tetragonal Pt3CoFe4 (I4/mmm), +2.4% biaxial (001) strain at constant perpendicular cell length
functional: DFT-LDA
magnetic moment per atom: 1.74 μB per atom

luzonite-type GaIn3As4 (P-43m), -4.5% uniaxial deformation along [110]
functional: PET-OMAD-S (machine-learned potential)
ΔE vs. the undeformed cell: 13.16 meV per atom
longitudinal stress in uniaxial tension (+) or compression (−): -3.508 GPa

orthorhombic CrReO4 (Immm), +2.25% uniaxial deformation along [001]
functional: MACE-MPA-0 (machine-learned potential)
ΔE vs. the undeformed cell: 4.653 meV per atom
longitudinal stress in uniaxial tension (+) or compression (−): 5.914 GPa

tetragonal Hf2PbSrO6 (P4/mmm)
functional: HSE06@PBE
theoretical band gap: 4.60 eV

orthorhombic VKOS (Pmm2)
functional: GGA-PBEsol
atomic volume: 20.6 Å³ per atom

2H-WSe2 (P63/mmc), -2.25% biaxial strain in the (0001) plane
functional: GFN1-xTB (tight binding)
theoretical band gap: 1.28 eV
experimental value: unstrained WSe2 (2H, P63/mmc): band gap 1.2 eV

tetragonal MnCsSb (P4/nmm)
functional: PET-OMat-S (machine-learned potential)
arithmetic mean of the Voigt and Reuss shear moduli: 8.93 GPa
aggregate Young's modulus Y (VRH): 22.86 GPa
Poisson's ratio (Hill): 0.279
polycrystalline P-wave velocity: 2.466 km s⁻¹
v_t (polycrystal): 1.364 km s⁻¹
elastic Debye temperature θ_D: 137.4 K

hexagonal WMoS4 (P-6m2), biaxial ε_∥ = +2%, (0001) plane
functional: optB88-vdW
lowest optical phonon frequency at Γ (imaginary shown as negative): 28.30 cm-1

zinc-blende SnC (F-43m)
functional: HSE06 hybrid DFT
remark: doubtful: the k-points may have missed a band edge, or a crossing of bands
theoretical band gap: 2.04 eV

tetragonal Cr2GdKO6 (P4/mmm), biaxial ε_∥ = -4.5%, (001) plane
functional: GGA-PBE
out-of-plane strain normal to (001): 4.987 %

cubic ZrN (Fm-3m), in the TiN lattice
functional: PET-OMat-S (machine-learned potential)
B_0: 638 GPa
experimental value: unstrained ZrN (cubic rocksalt, Fm-3m): bulk modulus 249 GPa

orthorhombic Ta3CS2 (Amm2)
functional: MACE-MPA-0 (machine-learned potential)
remark: doubtful: it relaxed to a cell whose proportions differ from the given one's by over 8%
lowest optical phonon frequency at Γ (imaginary shown as negative): -70.93 cm-1

orthorhombic AlGaSb2 (Ima2)
functional: GGA-PBE
atomic volume: 30.4 Å³ per atom

rhombohedral AlScN2 (R-3m)
functional: GGA-PBEsol
static k value: 31.4

tetragonal GeSn2ZnO4 (P4/nmm)
functional: rVV10
harmonic mean of the directional hole effective masses: 1.371 m0

CaSrPt2O6 (P-6m2)
functional: r2SCAN meta-GGA
harmonic mean of the directional hole effective masses: 1.723 m0

monoclinic HfO2, biaxial ε_∥ = -1.5%, (001) plane
functional: HSE06@PBE
theoretical band gap: 5.97 eV
experimental value: unstrained HfO2 (monoclinic, P21/c): band gap 5.8 eV

trigonal AlInCu2O4 (P-3m1), biaxial ε_∥ = +1.5%, (10-10) plane
functional: HSE06 hybrid DFT
theoretical E_g^dir: 3.237 eV

tetragonal ZrHf3C2N2 (I4/mmm), biaxial ε_∥ = -0.75%, (001) plane
functional: r2SCAN meta-GGA
average DOS within approximately ±0.2 eV of the Fermi level: 0.209 states/eV per atom
ΔE vs. the undeformed cell: 2.919 meV per atom
⟨σ_∥⟩ (tension positive): -4.997 GPa

rhombohedral AlGa4P2As3 (R3m)
functional: HSE06 hybrid DFT
theoretical E_g^dir: 1.968 eV

monoclinic Sn2Ni2CuAg3 (Pm)
functional: GGA-PBEsol
minimum first-shell coordination distance d_min of Ni: 2.527 Å
distance from nickel to the furthest atom in its first coordination sphere: 3.049 Å

trigonal Zn3Cd3S5Se (P3m1)
functional: GGA-PBEsol
electron effective mass m*: 0.13 m0

orthorhombic Ca2Li2SbAs (Pmm2)
functional: GGA-PBE
cell parameter a: 4.192 Å
b: 4.442 Å
unit cell dimension c: 7.692 Å
ρ: 3.371 g/cm3
mean nearest-neighbour (NN) spacing: 2.749 Å
minimum first-shell coordination distance d_min of Ca: 3.185 Å

delafossite CuScO2 (R-3m)
functional: PET-MAD-S 1.6 (machine-learned potential)
atomic volume: 12.7 Å³ per atom
experimental value: volume 12.75 Å³/atom (diffraction)